Simulation summary

Compound  Symmetry  Case  Method  Remark  Result  lab value
scandium zinc aluminum oxide ScZnAlO₄  R3m  -  MACE-MPA-0 (machine-learned potential)  -  bulk modulus B 149 GPa  -
molybdenum tungsten oxide MoWO₆  P4mm  +2.4% (110) biaxial strain, out-of-plane dimension fixed  PBEsol  -  direction-averaged in-plane stress σip (positive for tension) 8.045 GPa  -
zirconium hafnium titanium sulfide ZrHf₂TiS₈  C222  -  TPSS  doubtful: the gap is so narrow that the bands may be inverted  conduction-band effective mass 0.23 mₑ  -
tantalum tungsten silicide Ta₂WSi₆  C222  -  MACE-MPA-0 (machine-learned potential)  -  Voigt–Reuss–Hill shear modulus 174.7 GPa; Hill-averaged Young's modulus 432.9 GPa; Poisson's ratio (Hill) 0.239; longitudinal wave velocity of the polycrystalline aggregate 7.374 km/s; transverse sound velocity vt of the polycrystalline aggregate 4.317 km/s; elastic-constant Debye temperature TD 590.5 K  -
rutile TiO2  P42/mnm  +1% biaxial strain in the (001) plane, other dimensions held  MACE-MPA-0 (machine-learned potential)  -  E_strain 2.673 meV atom⁻¹; direction-averaged in-plane stress σip (positive for tension) 3.893 GPa  -
Y3GeN3O2  Fmm2  -  r²SCAN  -  atomic volume 13 A^3/atom  -
Li6FePb2  P-62m  -  PBE  -  net spin moment 0.3 μB per atom  -
Sb2O3  P-3m1  -  MACE-MPA-0 (machine-learned potential)  -  atomic volume 15 A^3/atom  Sb2O3 (Fd-3m): volume 17.34 Å³/atom (diffraction)
diamond cubic Si  Fd-3m  -  PBE  -  bulk modulus B 89 GPa  bulk modulus 98 GPa (diamond)
cadmium telluride CdTe  -  +0.5% uniaxial deformation along [111]  PBEsol  -  cell length a 6.498 angstrom; density 5.811 g/cm^3; average distance from each atom to its closest neighbor 2.813 angstrom; shortest bond length from Te to its first coordination sphere 2.813 angstrom; first-shell Te bond distance (max.) 2.816 angstrom; average Poisson strain -0.148 %  unstrained CdTe (F-43m): density 5.854 g/cm³ (single crystal, 293 K); unstrained CdTe (sphalerite, F-43m): a = 6.477 Å (298 K)
beta-InSe  P6₃/mmc  -4.5% (0001) biaxial strain, out-of-plane dimension fixed  PBE+D3(BJ)  -  conduction-band effective mass 0.10 mₑ  unstrained InSe (phase not stated): electron mass 0.143 m_e
21R-SiC  R3m  +1.5% biaxial strain in the (11-20) plane, other dimensions held  GFN1-xTB (tight binding)  -  direction-averaged hole mass mh (harmonic mean) 0.962 mₑ; E_strain 7.803 meV atom⁻¹; direction-averaged in-plane stress σip (positive for tension) 7.168 GPa  unstrained SiC (phase not stated): hole mass 1 m_e (mean value)
AlN  Fm-3m  at 3 GPa  PBE  -  calculated direct band gap 5.687 eV  AlN (F-43m): smallest direct gap 5.93 eV (film, spectroscopic ellipsometry)
BiSbTe₂  P3m1  -  vdW-DF-cx  -  atomic volume 33 A^3/atom  -
Ga3AlSe6  Cm  -  RPBE+D3  doubtful  direction-averaged hole mass mh (harmonic mean) 0.815 mₑ  -
Al2BiAs  P-4m2  -  LDA  without LO-TO splitting  highest optical phonon frequency at Γ 346 cm-1  -
SiGe₃  P4̄m2  -3% biaxial strain parallel to (001)  Tersoff (force field)  -  atomic volume 21 A^3/atom  -
Cu2InGaO4  P-3m1  +2% biaxial strain in the (10-10) plane  PBE  -  atomic volume 13 A^3/atom  -
RuMn3Te8  R-3  -  optB88-vdW  doubtful: it includes the strain energy of another functional's geometry  ΔHf -0.1 eV/atom  -
B1 InN  -  -2.25% (001) biaxial strain, out-of-plane dimension fixed  PBE  without LO-TO splitting  highest optical phonon frequency at Γ 319 cm-1  InN (F-43m): highest zone-centre phonon 457 cm⁻¹ (film, Raman scattering)
titanium tin sulfide TiSnS₄  Pc  -  PBEsol  -  shortest bond length from Ti to its first coordination sphere 2.382 angstrom; first-shell Ti bond distance (max.) 2.665 angstrom  -
tantalum tungsten molybdenum phosphide TaWMoP₃  Amm2  -  r²SCAN  -  atomic volume 15 A^3/atom  -
barium strontium titanium oxide Ba₂SrTi₃O₉  P4mm  +1.5% biaxial strain parallel to (100)  PBE  -  direction-averaged hole mass mh (harmonic mean) 1.361 mₑ; E_strain 3.015 meV atom⁻¹; direction-averaged in-plane stress σip (positive for tension) 2.576 GPa  -
copper tin oxide CuSn₅O₆  P4mm  -1.2% biaxial strain parallel to (001)  LDA  -  mean density of states in a window of roughly ±0.4 eV centred on EF 0.141 states/eV per atom; E_strain 2.932 meV atom⁻¹; direction-averaged in-plane stress σip (positive for tension) -2.577 GPa  -